Simulation summary

PBEsol run on lithium silicofluoride (Li₂SiF₆) (P-31m, #162) (remark: without LO-TO splitting) finished: highest optical phonon frequency at Γ = 687 1/cm
mBEEF run on barium dioxide (BaO₂) (Immm, #71) finished: E_form = -2.15 eV/atom [experiment: BaO2 (I4/mmm): formation enthalpy = -629.7 kJ/mol (298 K)]
r2SCAN run on ordered CuIn₀.₅Ga₀.₅Te₂ (I-42m, #121) (remark: doubtful: the gap is so narrow that the bands may be inverted) finished: orientationally averaged effective hole mass (harmonic average) = 0.131 m_e
r2SCAN run on ordered Cd₀.₂₅Zn₀.₇₅Se₀.₅Te₀.₅ (R3m, #160), [11-20] axis strained uniaxially by +2.25% (remark: without LO-TO splitting) finished: highest optical phonon frequency at Γ = 222 1/cm
GW (G0W0@HSE06) run on CuBS2 (P21) finished: calculated electronic band gap = 1.87 eV [experiment: CuBS2 (I-42d): band gap = 3.61 eV (powder, UV-Vis diffuse reflectance)]
HISS run on Pt₂ScZn (I4/mmm, #139), [100] axis strained uniaxially by -0.75% finished: V/N = 15.5 Å³/atom
DD-r2SCANH run on I₄KRb₂Tl (P2/m, #10) finished: calculated electronic band gap = 5.57 eV
PBEsol run on GaMo₆Ti (Amm2, #38) (remark: doubtful: the average over energy may be far from the value at the Fermi level itself, and can even change the other way) finished: N(E) within ~0.2 eV of E_F = 0.822 states/eV per atom
r2SCAN run on CdHg₅S₂Se₄ (P1, #1), biaxial ε_∥ = -1%, (001) plane finished: elastic strain energy = 1.288 meV/atom, average in-plane stress (tensile positive) = -0.732 GPa
r2SCAN run on K2MnI5Br (I4mm), on the lattice of Rb2MnI5Br finished: N(E) within ~0.2 eV of E_F = 0.312 states/eV per atom, spin polarisation in the vicinity of the Fermi level = 35.01 %, maximum site-projected spin moment = 3.644 μB
PBEsol run on ordered Cs₀.₅Rb₀.₅Te (Pmc2₁, #26), biaxial ε_∥ = -2%, (001) plane finished: elastic strain energy = 2.518 meV/atom, average in-plane stress (tensile positive) = -0.530 GPa
PBEsol+DMFT run on cobaltite (cobalt arsenide sulfide) finished: calculated electronic band gap = 0.89 eV [experiment: band gap = 0.6 eV (cobaltite, 298 K)]
MACE-MPA-0 (machine-learned potential) run on Sr2FeO2F2 (I4/mmm) (remark: without LO-TO splitting) finished: highest optical phonon frequency at Γ = 400 1/cm
TASK run on CaGaLaSi (Amm2, #38) finished: N(E) within ~0.4 eV of E_F = 0.328 states/eV per atom
HISS+SOC run on ordered HfPtSe₃.₅Te₀.₅ (P3m1, #156) finished: calculated direct band gap = 1.332 eV
PET-OMAD-S+D3(BJ) (machine-learned potential) run on ordered ZnSe₀.₈Te₀.₂ (Imm2, #44) finished: incompressibility = 64 GPa
r2SCAN run on Ru2Pt3Ag (P4/mmm), on the lattice of Ru2Ni3Ag (remark: without LO-TO splitting) finished: highest optical phonon frequency at Γ = 306 1/cm
PBEsol run on O₁₂Tl₆W (R-3, #148) (remark: without LO-TO splitting) finished: highest optical phonon frequency at Γ = 778 1/cm
SOGGA11 run on CsNa₂S₂SbSe₂ (Fmm2, #42) finished: orientationally averaged effective hole mass (harmonic average) = 2.246 m_e
r2SCAN run on Au₅Ca (F-43m, #216), cell parameters taken from SrAu₅ finished: resistivity ρ at 300 K = 46.9 uOhm cm
GFN1-xTB (tight binding) run on 4H-carborundum, under 10 GPa pressure finished: calculated electronic band gap = 2.41 eV [experiment: SiC (4H, P63mc) at ambient pressure: band gap = 3.2 eV (scanning tunnelling spectroscopy)]
r2SCAN+SOC run on Ba₃Lu₂O₇ (I4/mmm, #139), under 3 GPa pressure finished: N(E) within ~0.4 eV of E_F = 0.781 states/eV per atom
PBEsol run on NiTa₃ (Pm-3n, #223), cell parameters taken from V₃Ni finished: N(E) within ~0.2 eV of E_F = 0.787 states/eV per atom, maximum site-projected spin moment = 0.000 μB
PBEsol run on VSi (P213) finished: dimensionless electron–phonon coupling λ_el-ph = 0.314, electron mean free path (EMFP) at 300 K = 5.686 nm
HSE06+D3(BJ) run on S₆Sn₃Te₂Ti (P3m1, #156) finished: V/N = 22.7 Å³/atom
rVV10 run on F₂PdS₆ (C2/m, #12) finished: E_form = -0.55 eV/atom
PBEsol run on CdHg3Sn4S4 (Cm) finished: ρ = 7.194 g/cm^3, mean nearest-neighbour distance = 2.703 Å, cell length a = 12.58 Å, lattice constant b = 8.021 Å, unit cell dimension c = 7.009 Å, conventional unit-cell parameter β = 120.7 deg
r2SCAN run on MgPd₂Ti (Fm-3m, #225) finished: E_form = -0.62 eV/atom
SevenNet-0 (machine-learned potential) run on ZnMoN2 (P63/mmc), +0.5% biaxial strain in the (0001) plane finished: V/N = 9.7 Å³/atom
PBEsol run on AgCl₃Mg (R-3, #148) finished: incompressibility = 44 GPa
PBEsol run on Al2B3N5 (I-4m2), +1% biaxial strain in the (100) plane finished: V/N = 7.7 Å³/atom
r2SCAN+rVV10+SOC run on CaI₆MgTl₂ (Pm, #6) finished: CBM effective mass = 0.61 m_e